Computed values

Task: estimate the r2SCAN result for Mg1 Pd2 Y2 in P4/mbm, no. 127.
Answer: average volume per atom 22 A^3/atom

Task: estimate the r²SCAN+rVV10 result for sulvanite-type Cu<sub>3</sub>TaTe<sub>4</sub>.
Answer: average volume per atom 26 A^3/atom

Q: What does r2SCAN give for PbGe4O9 in C2?
A: The average volume per atom is 13 A^3/atom.
Experiment gives PbGe4O9 (C2) a volume of 12.59 Å³/atom (diffraction).

Q: What does r2SCAN give for Be1 Te4 Zn3 in P-43m, no. 215?
A: The average volume per atom is 27 A^3/atom.

Task: estimate the r2SCAN result for scheelite-type CaMoO<sub>4</sub>.
Answer: average volume per atom 13 A^3/atom
As measured, CaMoO4 (I41/a) has a volume of 12.99 Å³/atom (298 K, diffraction).

Q: What does r2SCAN give for Zn3BeS4 in I-42m?
A: The average volume per atom is 18 A^3/atom.

Task: estimate the r²SCAN+U result for Cs2 Li1 Mn1 O4 in Cmc2<sub>1</sub>, no. 36.
Answer: average volume per atom 19 A^3/atom

Task: estimate the r2SCAN result for Sr3Cu4As4 in Immm.
Answer: average volume per atom 20 A^3/atom

Q: What does HSE06+D3 give for As1 Sb1 Se3 in Pnma, no. 62?
A: The average volume per atom is 24 A^3/atom.

Q: What does HSE06 give for La2 O5 Zr1 in Pnma, no. 62?
A: The average volume per atom is 16 A^3/atom.

Q: What does r²SCANh give for Ba2CaTeO6 in Fm-3m?
A: The average volume per atom is 15 A^3/atom.

Task: estimate the r²SCAN+rVV10 result for Hg1 Pd1 Sr2 in P2<sub>1</sub>/m, no. 11.
Answer: average volume per atom 30 A^3/atom